[PBEsol] InSiO3 (P-31m), -3% uniaxial strain along [1-100]: volume = 13 Å³/atom
[rev-vdW-DF2] cubic trimanganese silicide (Pm-3n): density of states within about 0.2 eV of the Fermi level = 1.433 states/eV per atom, spin polarisation near the Fermi level = 31.46 %, largest spin moment on one atom = 0.541 μB; vs lab value: Mn3Si (Fm-3m): ordered moment 0.19 μB (single crystal, for Mn, single-crystal neutron diffraction)
[r²SCAN] Hf2Ta3Si4 (P21/c): volume = 16 Å³/atom
[mBEEF] tetragonal TaMnRh6 (P4/mmm): density of states within about 0.2 eV of the Fermi level = 0.807 states/eV per atom, spin polarisation near the Fermi level = 23.26 %, largest spin moment on one atom = 3.818 μB
[LDA] monoclinic CuNCO (Cm), ε_[010] = +1.2%, uniaxial: calculated band gap = 2.3 eV
[HSE06] tetragonal ScAgCr2O8 (I-4m2), 12 GPa: calculated band gap = 1.4 eV
[PBEsol] ZrO2 (P42/nmc) (remark: doubtful): hole mass (harmonic mean over directions) = 1.532 m_e
[PBEsol] LiCuAg3Zn4 (Imm2), +0.5% biaxial strain in the (010) plane: volume = 14 Å³/atom
[r²SCAN+D4] C2H10N2O5 (P21212), +2.4% biaxial strain in the (100) plane, other dimensions held: calculated smallest direct gap = 3.823 eV
[PET-OMat-S (machine-learned potential)] NpB2 (P6/mmm): shear modulus (Hill average) = 231.9 GPa, Young's modulus (Hill average) = 501.2 GPa, elastic constant C11 = 450.0 GPa, elastic constant C12 = 3.23 GPa, elastic constant C13 = 114.0 GPa, elastic constant C33 = 442.5 GPa
[PBEsol] V2Fe3Sn3 (Pmmm): net magnetic moment = 0.8 μB/atom
[PBEsol+D3] monoclinic Ba2SOCl2 (C2): calculated band gap = 2.1 eV
[r²SCAN] hexagonal hafnium(III) nitride (P63/mmc) (remark: doubtful: the k-mesh, or the interpolation on it, may be too coarse): density of states within about 0.2 eV of the Fermi level = 0.251 states/eV per atom, mean Fermi velocity = 5.367 10⁵ m/s
[HSE06] monoclinic CdHg2ZnS4 (C2): calculated band gap = 1.4 eV
[PBEsol+DMFT] orthorhombic ErZrCo2 (Amm2): largest lasting moment of a d shell in the paramagnet = 0.142 μB, largest instantaneous moment of a d shell = 1.435 μB, mass enhancement of the quasiparticles = 1.234
[LC-ωPBE] monoclinic elemental selenium (C2/c), (001) in-plane biaxial strain of -0.5%: calculated smallest direct gap = 6.782 eV; vs lab value: unstrained Se (P3221): smallest direct gap 1.95 eV (at an unstated temperature)
[HSE06] cubic LuLa3O (Pm-3m): bulk modulus = 54 GPa
[HISS] orthorhombic In3As2Sb (Immm), (001) in-plane biaxial strain of +1%: calculated band gap = 0.0 eV
[PBEsol] RbKMoCl4Br2 (C2), +2.4% uniaxial strain along [001]: density of states within about 0.2 eV of the Fermi level = 0.588 states/eV per atom, spin polarisation near the Fermi level = 100 %, largest spin moment on one atom = 1.422 μB, energy relative to the unstrained cell = 0.782 meV/atom, uniaxial stress, positive in tension = 0.337 GPa
[PBEsol] tetragonal Co5Cu2Al7 (P4/mmm): formation energy = -0.5 eV/atom
[PBEsol] trigonal MnFe2Co4Ni2 (P3m1) (remark: doubtful): calculated band gap = 0.0 eV
[r²SCAN] MgCuZn2Se4 (I-42m), +1% uniaxial strain along [100] (remark: doubtful: the average over energy may be far from the value at the Fermi level itself, and can even change the other way): density of states within about 0.2 eV of the Fermi level = 0.656 states/eV per atom
[PBEsol] monoclinic Hg2InGa4 (C2/m): formation energy = 0.0 eV/atom
[HSE06] RhCo5 (P-62m) (remark: doubtful: it relaxed to a cell whose proportions differ from the given one's by over 8%): net magnetic moment = 1.7 μB/atom
[r²SCAN+D3(BJ)] triclinic SnAu2H8 (P-1), ε_[100] = +0.8%, uniaxial: calculated band gap = 0.0 eV
[AM05] tetragonal Pt3Ni (P4/mmm), ε_[001] = +1.6%, uniaxial: density of states within about 0.2 eV of the Fermi level = 1.563 states/eV per atom, mean Fermi velocity = 3.181 10⁵ m/s, spin polarisation near the Fermi level = -26.18 %, largest spin moment on one atom = 0.764 μB
[r²SCAN] orthorhombic nickel trialuminide (Pmmm), (010) in-plane biaxial strain of -1.6%: lattice constant a = 2.721 Å, lattice constant b = 3.677 Å, lattice constant c = 5.394 Å, density = 4.297 g/cm³, mean distance to the nearest neighbour = 2.596 Å, shortest distance from Ni to its first shell of neighbours = 2.615 Å; vs lab value: unstrained NiAl3 (ε, Pnma): density 3.95 g/cm³
[PBEsol] monoclinic Au6In2Sn (C2/m): formation energy = -0.1 eV/atom
[HISS] hexagonal NbMnIn (P63/mmc): net magnetic moment = 0.9 μB/atom
[SevenNet-0 (machine-learned potential)] orthorhombic V2MoPb (Ama2) (remark: without LO-TO splitting): highest zone-center phonon frequency = 208 cm-1
[HSE06] triclinic FeS6F2 (P-1), opposite spins on successive (100) layers: net magnetic moment = 0.0 μB/atom
[SevenNet-l3i5 (machine-learned potential)] tetragonal Cs5AuO2Te (P4/mmm): volume = 40 Å³/atom